## MnFeNi₆ (space group P4/mmm)
MS1 results
remark: doubtful: it includes the strain energy of another functional's geometry
formation energy: -0.17 eV atom⁻¹

## HfTiN (space group C2/m)
SevenNet-l3i5 (machine-learned potential) results
formation energy: -1.26 eV atom⁻¹

## MgZrAl (space group P6̄2m)
HSE06 hybrid DFT results
remark: doubtful: it includes the strain energy of another functional's geometry
formation energy: -0.25 eV atom⁻¹

## Ta₆InSn (space group Pm3̄)
optB88-vdW results
formation energy: 0.09 eV atom⁻¹

## Y₂Ni₂Ga (space group Immm)
r2SCAN-L results
remark: doubtful: it includes the strain energy of another functional's geometry
formation energy: -0.56 eV atom⁻¹

## InAlGa₄PAs₅ (space group Cm)
r2SCAN meta-GGA results
formation energy: -0.47 eV atom⁻¹

## TlIn₂WO₃F₃ (space group R3)
HSE06 hybrid DFT results
formation energy: -1.85 eV atom⁻¹

## Pd₃AuSb₈ (space group R3̄)
r2SCAN+SOC results
remark: doubtful: it includes the strain energy of another functional's geometry
formation energy: -0.28 eV atom⁻¹

## Y₃Cu₄Si₂Ge₂ (space group Cm)
r2SCAN meta-GGA results
formation energy: -0.69 eV atom⁻¹

## ZrIrAs (space group P6̄m2)
PET-MAD-S 1.6 (machine-learned potential) results
formation energy: -0.87 eV atom⁻¹

## Nb₂Mo₆C₃N₅ (space group P3m1)
HSE06 hybrid DFT results
remark: doubtful: it includes the strain energy of another functional's geometry
formation energy: -0.44 eV atom⁻¹

## MgLaNi₂Ga₂ (space group P3̄m1)
HSE06 hybrid DFT results
remark: doubtful: it includes the strain energy of another functional's geometry
formation energy: -0.51 eV atom⁻¹

## PdFe₄Pt₂ (space group Cm)
SCAN+rVV10 results
remark: doubtful: it includes the strain energy of another functional's geometry
formation energy: -0.29 eV atom⁻¹

## LaAuSTe (space group R-3m), sheet, 1 layer
MACE-MPA-0 (machine-learned potential) results
remark: doubtful: it includes the strain energy of another functional's geometry
formation energy: -1.28 eV atom⁻¹

## Ca2Zn11CuGe4 (space group I4/mmm)
N12 results
remark: doubtful: it includes the strain energy of another functional's geometry
formation energy: -0.16 eV atom⁻¹

## Cu₂MoSe₄ (space group I4̄2m), freestanding sheet, 1 ML
rVV10 results
formation energy: -0.19 eV atom⁻¹

## Ti3MoRh2 (space group P-3m1)
PET-OMat-S (machine-learned potential) results
formation energy: -0.64 eV atom⁻¹

## eta-AuSn₄ (space group Ccce)
PET-OMAD-S (machine-learned potential) results
formation energy: -0.11 eV atom⁻¹
expt.: AuSn4 (η, Aea2): formation enthalpy = -38.7 kJ/mol, or -0.0802 eV/atom (273 K)

## V₂MoS₆ (space group C2/m)
vdW-DF2 results
remark: doubtful: it includes the strain energy of another functional's geometry
formation energy: -0.91 eV atom⁻¹

## Ba₄Bi₇Sb (space group P2/m)
rev-vdW-DF2 results
remark: doubtful: it includes the strain energy of another functional's geometry
formation energy: -0.62 eV atom⁻¹

## Cs₂GeBr₃Cl₂I (space group Cm)
rSCAN results
remark: doubtful: it includes the strain energy of another functional's geometry
formation energy: -1.41 eV atom⁻¹

## Pd₂Pt₆Si (space group Immm)
DFT (PBEsol) results
formation energy: -0.18 eV atom⁻¹

## HfMn₂ (space group P6₃/mmc)
OFR2 results
remark: doubtful: it includes the strain energy of another functional's geometry
formation energy: -0.27 eV atom⁻¹
expt.: formation enthalpy = -61 kJ/mol (give or take 0.021, by direct synthesis calorimetry)

## NaAg₃ZrSe₃S (space group R3m)
MACE-MPA-0 (machine-learned potential) results
formation energy: -0.71 eV atom⁻¹